| Crystal | Space group | Case | Theory | Result |
|---|---|---|---|---|
| Ca3Se2Cl2 | R-3m, no. 166 | - | an estimate of Ce³⁺'s light (r2SCAN+U ΔSCF and a learned potential's force constants) | estimated ΔE_Stokes(Ce³⁺) 0.17 eV; est. emission FWHM per band (Ce³⁺ doublet, 300 K) 157 meV |
| ScCo47Ga16 | Fmm2, no. 42 | - | DFT (r2SCAN) | bulk modulus K 177 GPa |
| Rh3Sn2 | P-3m1, no. 164 | - | DFT (r2SCAN) | bulk modulus K 161 GPa |
| Na3CuO2 | P42/mnm, no. 136 | - | DFT (r2SCAN) | ρ 2.73 g/cm^3; energy relative to the most stable decomposition products -4 meV/atom; cohesive energy per atom 3.38 eV atom⁻¹ |
| Nb2CuSi2 | P4/mbm, no. 127 | (221) surface | DFT (r2SCAN) | work function φ 4.46 eV |
| CaZrV2O8 | I-4m2, no. 119 | - | PBE0 | calculated band gap 4.83 eV |
| Na2ZnV2O7 | P-421m | - | DFT (r2SCAN) | heat of formation -2.35 eV atom⁻¹ |
| ScSn6Te8 | R-3 | (0001) surface | r2SCAN+rVV10 | surface formation energy 0.18 J m⁻² |
| HfFe6Ge6 | P6/mmm, no. 191 | (0001) surface | RPBE | ΔE_H (RPBE) -0.37 eV; adsorption energy of CH3 calculated with the RPBE functional 0.78 eV; H adsorption energy minus CH3 adsorption energy (RPBE) -1.14 eV |
| CdBeSe2 | I-42d | - | a hybrid's calculation of manganese's light (HSE06 ΔSCF on r2SCAN+U's structure, scaled to measurement) | Mn²⁺ emission energy 2.076 eV |
| Ba2Ga3Ge | P-6m2, no. 187 | (20-23) surface | r2SCAN+rVV10 | surface formation energy 0.79 J m⁻² |
| HgZn7Ta8O28 | C2 | - | r2SCANh | heat of formation -2.45 eV atom⁻¹ |